Calculated properties

r²SCAN predicts that TiNi$_4$Zn$_2$Ge (P4/mmm) (P4/mmm site ordering, fraction of unlike pairs = 33%) has a lattice constant a of 4.068 Å, a lattice constant c of 5.816 Å, a density of 8.384 g/cm³ and a mean distance to the nearest neighbour of 2.497 Å.

PBEsol gives TiPt2Al (Fm-3m) a volume of 15.0 Å³/atom.

r2SCAN-L predicts that Cu3Au-type VPt$_3$ ((001) in-plane biaxial strain of +3%, no out-of-plane cell relaxation) (remark: doubtful) has a mean Fermi velocity of 2.469 10⁵ m/s.

SCAN predicts that BaAl2HfO6 (P4/mmm) has a calculated smallest direct gap of 2.890 eV.

Experimentally, unstrained ZnSiO3 (C2/c) has a volume of 11.05 Å³/atom (diffraction). r²SCAN gives zinc metasilicate (ZnSiO$_3$) (Ibam) (uniaxial strain ∥ [001]: +2%) a volume of 13.9 Å³/atom.

HSE06 predicts that CrRhPtPd (P4mm) has a density of states within about 0.4 eV of the Fermi level of 0.545 states/eV per atom and a largest spin moment on one atom of 3.257 μB.

r²SCAN predicts that CaSr4O5 (C2/m) has a formation energy of -3.04 eV/atom.

HSE06 predicts that Mg4ZnHgAs4 (P3m1) has a calculated smallest direct gap of 0.823 eV and a median energy of the optical transitions of 3.993 eV.

HSE06 gives Pt$_7$Pd (Fm$\bar{3}$m) a calculated band gap of 0.00 eV.

PET-OMAD-S (machine-learned potential) gives ordered InP$_{0.375}$Sb$_{0.625}$ (P3m1) an elastic constant C44 of 18.37 GPa, a Poisson's ratio (Hill average) of 0.310, a Vickers hardness (empirical estimate) of 3.093 GPa, a longitudinal speed of sound in a polycrystal of 3.701 km/s, a transverse speed of sound in a polycrystal of 1.942 km/s and an elastic Debye temperature of 205.9 K.

SevenNet-0 (machine-learned potential) predicts that BaMgAsH (P4/nmm) has an elastic constant C44 of 22.73 GPa, a Poisson's ratio (Hill average) of 0.288, a longitudinal speed of sound in a polycrystal of 4.030 km/s, a transverse speed of sound in a polycrystal of 2.199 km/s and an elastic Debye temperature of 254.2 K.

PBEsol gives Fe5CoNi4 (Cmmm) a lattice constant a of 3.521 Å, a lattice constant b of 17.58 Å, a lattice constant c of 3.486 Å, a density of 8.818 g/cm³ and a mean distance to the nearest neighbour of 2.468 Å.

revTPSS predicts that Mg$_2$Pb$_3$Se$_3$S$_2$ (Imm2) (+1.5% [100] uniaxial strain, lateral dimensions fixed) has a calculated band gap of 0.81 eV.

HSE06 predicts that MgPt4PdSb (P4/mmm) (-1.5% biaxial strain in the (001) plane) has a calculated band gap of 0.00 eV.

LDA gives ordered Sn$_{0.4}$Ge$_{0.3}$Si$_{0.3}$ (Imm2) a density of states within about 0.2 eV of the Fermi level of 0.038 states/eV per atom.

PBEsol predicts that Sc$_4$BiSe$_3$ (Cmmm) has a volume of 21.2 Å³/atom.

HSE06 predicts that MgAu$_2$In (Fm$\bar{3}$m) has a density of states within about 0.2 eV of the Fermi level of 0.215 states/eV per atom and a mean Fermi velocity of 16.32 10⁵ m/s.

HSE03 predicts that HfMnIr$_2$ (Fm$\bar{3}$m) has a density of states within about 0.2 eV of the Fermi level of 0.147 states/eV per atom, a spin polarisation near the Fermi level of 88.76 %, a shear modulus (Hill average) of 83.24 GPa, a Young's modulus (Hill average) of 221.3 GPa, an elastic constant C11 of 272.0 GPa and an elastic constant C12 of 187.9 GPa.

HSE06+D3(BJ) gives In$_3$Ga$_5$Se$_5$S$_3$ (P3m1) (+1.5% equibiaxial strain in (0001)) a calculated band gap of 1.34 eV.

HSE12s predicts that ZnAl$_2$GeO$_6$ (P$\bar{3}$m1) has a calculated smallest direct gap of 0.921 eV.

r2SCAN+rVV10 predicts that MnFe$_2$SiGe (Pm) has a magnetic moment of 1.47 μB/atom.

HSE06 gives Rh$_2$Pd$_2$SbAs (P4mm) a calculated band gap of 0.00 eV.

r²SCAN predicts that Mg$_2$Hg$_2$SSe$_3$ (R3m) (uniaxial strain ∥ [1$\bar{1}$00]: -0.75%) has an energy relative to the unstrained cell of 0.212 meV/atom and a uniaxial stress, positive in tension of -0.326 GPa.

BEEF-vdW predicts that LaRhNiSnSb (P4/nmm) (-1% biaxial strain in the (100) plane) has a volume of 21.0 Å³/atom.